Computed values

Task: estimate the PBEsol result for Ti3Co2Au3 (P-62m) (at 8 GPa).
Answer: calculated energy gap 0.00 eV

Task: estimate the CAM-B3LYP result for Li4In2Al2Se3S5 (P1, #1) ((100)-plane biaxial strain: +1%).
Answer: calculated energy gap 6.25 eV

Q: What does r²SCAN-L give for the Au-Ag-Sn compound AuAgSn4 (C2/m, #12) (remark: doubtful: it includes the strain energy of another functional's geometry)?
A: The heat of formation is 0.04 eV atom⁻¹.

Experiment gives unstrained MoP (P-6m2) a volume of 14.35 Å³/atom (diffraction).
Task: estimate the PET-MAD-S 1.6 (machine-learned potential) result for hexagonal molybdenum phosphide ((11-20)-plane biaxial strain: +1%).
Answer: atomic volume 14.6 A^3/atom

Q: What does PBEsol give for Ga3PAsSb (P3m1, #156) (P3m1 chemical order, 8% hetero-pairs)?
A: The heat of formation is -0.22 eV atom⁻¹.

Q: What does PBE0-1/3 give for cadmium pyroarsenate (P-1, #2) (at the lattice parameters of Mg2As2O7)?
A: The strong-absorption onset (α = 10 μm⁻¹) is 6.615 eV, the optical reflectivity at a wavelength of 589 nm is 7.649 %, the n at 589 nm is 1.765, the optical constant k at λ = 589 nm is 0.000, the n at 193 nm is 2.032 and the optical constant k at λ = 193 nm is 0.131.

Task: estimate the HSE06 result for PbGe2Si5 (Pmm2) (+2.4% uniaxial strain along [001]).
Answer: calculated energy gap 0.27 eV

Experiment gives SiC (3C, F-43m) a smallest direct gap of 6.0 eV (298 K).
Q: What does HSE06 give for silicon carbide (P3m1, #156)?
A: The calculated direct band gap is 3.899 eV and the median energy of optical excitations is 8.889 eV.

Task: estimate the EAM (force field) result for the Ta-Ag-Au compound Ta3AgAu (Fmm2, #42) (Fmm2 ordering) (remark: doubtful: it relaxed to a cell whose proportions differ from the given one's by over 8%).
Answer: G_H 45.17 GPa, VRH Young's modulus 123.0 GPa, highest Γ-point phonon frequency of the simulation cell 155.9 cm^-1, energy relative to the ordered I4mm structure -2.282 meV per atom, Poisson's ratio ν_H in the Hill approximation 0.362 and longitudinal wave speed c_L in a polycrystal 3.676 km/s

Task: estimate the AK13 result for MgCrF5 (magnesium chromium fluoride) (C2/c, #15) (at the lattice parameters of MnCrF5).
Answer: largest on-site spin moment 2.925 μ_B

Task: estimate the PBEsol result for TaCr2C (tantalum chromium carbide) (Cmmm, #65).
Answer: mass density 10.63 g/cm^3, average nearest-neighbor distance 1.997 Å, cell length a 4.341 Å, cell parameter along the b axis 7.538 Å, lattice parameter c 2.836 Å and ⟨d⟩ from the Cr site to its 2 NNs 1.939 Å

As measured, unstrained PbO (P4/nmm) has a smallest direct gap of 2.84 eV (300 K, optical absorption).
Task: estimate the HSE06 result for alpha-lead monoxide (P4/nmm, #129) (uniaxial strain ε = +1% along [100]).
Answer: calculated direct band gap 3.271 eV

Task: estimate the HSE06+BSE result for lithium hexafluorostannate (P-31m, #162) (at the lattice parameters of Li2PbF6).
Answer: E_b (lowest direct exciton) 2.543 eV, lowest bright exciton energy 5.288 eV and index of refraction n at a wavelength of 589 nm accounting for electron-hole attraction 1.530

Task: estimate the PBEsol result for the Mn-Au-Ga compound MnAu2Ga (Fm-3m, #225) (remark: without LO-TO splitting).
Answer: highest Γ-point phonon frequency 172 cm^-1

Task: estimate the optB86b-vdW result for C5H4F2OS2 (C2/c, #15).
Answer: calculated direct band gap 3.273 eV

Q: What does PBEsol give for BeOsSi (beryllium osmium silicide) (I4mm, #107)?
A: The heat of formation is -0.54 eV atom⁻¹.